Calculated properties

Formula  Symmetry  System  Functional  DFT-LDA atomic volume [Å^3/atom]  E_f (LDA) [eV/atom]  experiment
La3Ni4Si4  Immm  compare: mixture  LDA  17.48  -0.775  -
Y4Ge3  I-43d  compare: mixture  LDA  23.13  -0.962  -
CaSc2O4  Pnma  compare: mixture  LDA  11.16  -3.783  volume = 11.80 Å³/atom (diffraction)
Sr2Mg12Pt7  P-6  compare: mixture  LDA  19.08  -0.710  -